Simulation summary

[GAM] InGaBP₃ [P6₃mc, No. 186], -3% biaxial strain in the (0001) plane: average volume per atom = 18.3 Å³/atom
[PBEsol] Cd₃Zn₂Se₂Te₃ [R3m, No. 160] (remark: doubtful: the gap is so narrow that the bands may be crossed or inverted): computed band-gap energy = 0.13 eV
[r²SCAN] LiCa₂PSe [P4/mmm, No. 123], -4.5% biaxial strain in the (001) plane, other dimensions held: computed band-gap energy = 1.76 eV
[r²SCAN] Ti₄GaSn [C2/m, No. 12]: ΔEf = -0.37 eV per atom
[r2SCAN+D3(BJ)] AlPt3 [Pm-3m]: average volume per atom = 14.5 Å³/atom
[HSE06+D3(BJ)] WMo2S2Se4 [Cm]: computed band-gap energy = 1.24 eV
[PBEsol] In₄SbPBi₂ [I4̄, No. 82], +3% biaxial strain in the (001) plane: min. optical phonon freq. at Γ (imag. as negative) = 30.58 1/cm
[WC] hexagonal NbB₂: computed band-gap energy = 0.00 eV; vs measured: band gap = 0 eV (a metal, no gap)
[WC] 6H-SiC [P63mc], +0.8% biaxial strain in the (0001) plane: elastic strain energy = 2.363 meV atom⁻¹, mean in-plane stress (negative in compression) = 4.613 GPa
[HSE06+BSE] AgPbBr3 [Pm], +2.4% biaxial strain in the (001) plane: refractive index at 589 nm including excitonic effects = 2.349
[r2SCAN+D3(BJ)] Zr3S2Se4 [P-3m1], -1% biaxial strain in the (0001) plane (remark: without LO-TO splitting): ω_max(Γ) = 336 1/cm
[PBEsol] In₂Al₂AsSb₃ [R3m, No. 160]: single-crystal elastic constant C44 = 21.97 GPa, Hill-averaged Poisson ratio = 0.290, Vickers hardness predicted by an empirical model = 3.691 GPa, longitudinal sound speed in the polycrystalline material = 4.069 km/s, speed of sound (shear waves, polycrystal) = 2.214 km/s, Debye temperature from elastic wave velocities = 236.3 K
[HSE06] LaInOSe₂ [P4/nmm, No. 129]: computed band-gap energy = 1.85 eV
[r²SCAN] TiTa₃N₄ [P6̄m2, No. 187]: ΔEf = -1.24 eV per atom
[PBEsol] Li2HgSiSe2Te2 [Fmm2]: average volume per atom = 26.5 Å³/atom
[HSE06] Sr2AuO4 [I4/mmm]: average volume per atom = 14.7 Å³/atom